Crystal; Symmetry; System; Functional; Remark; Result; experimental value
GaAl2N3 (gallium aluminum nitride); No. 38; fixed InAl2N3 cell; vdW-DF; -; calculated bandgap 1.53 eV; GaAl2N3 (alloy, P63mc): band gap = 4.87 eV (film, optical transmittance and reflectance)
Ti3Co3Cu4; P3m1; -; DFT (PBEsol); -; net magnetization 0.46 Bohr magnetons per atom; -
ordered CdAl0.5In1.5Se4; No. 166; -; DFT (PBEsol); -; ΔE_f -0.58 eV per atom; -
MgY2O4 (magnesium yttrium oxide); No. 64; -; MACE-MPA-0 (machine-learned potential); without LO-TO splitting; highest optical phonon frequency at Γ 658 cm^-1; -